Simulation summary

| formula | space group | system | method | volume per atom [Å^3/atom] | expt. |
|---|---|---|---|---|---|
| Al3Ta2C4 | P63/mmc | +1% uniaxial strain along [1-100] | r2SCAN | 11 | - |
| NbLaO4 | P-4m2 | - | MACE-MPA-0+D3(BJ) (machine-learned potential) | 12 | NbLaO4 (C2/c): volume 13.95 Å³/atom (diffraction) |
| BiNaO2 | C2/c | -1.5% uniaxial strain along [001] | PBE | 16 | unstrained BiNaO2 (C2/c): volume 15.60 Å³/atom (diffraction) |
| Nb4Ta2HfN7 | Cm | +0.5% biaxial strain in the (001) plane | PBE | 11 | - |
| anti-CdI2-type Ti2O | - | at 2 GPa | PET-OMat-S (machine-learned potential) | 12 | - |
| PrN | Fm-3m | - | MACE-MPA-0 (machine-learned potential) | 18 | volume 16.93 Å³/atom (diffraction) |
| CuNi3 | Cmmm | - | PBE | 11 | - |
| AlGa3AsP3 | R3m | - | GFN1-xTB (tight binding) | 22 | - |
| TiHfBa2O6 | P4/mmm | at 1.5 GPa | revPBE | 14 | - |
| TiO2-B | - | -2% uniaxial strain along [010] | Buckingham (force field) | 12 | unstrained TiO2 (P42/mnm): volume 10.39 Å³/atom (300 K, diffraction) |
| GaIn3N4 | P63mc | - | GFN1-xTB (tight binding) | 16 | - |
| GaBaLiP2 | I-4m2 | -2% uniaxial strain along [001] | MACE-MPA-0 (machine-learned potential) | 22 | - |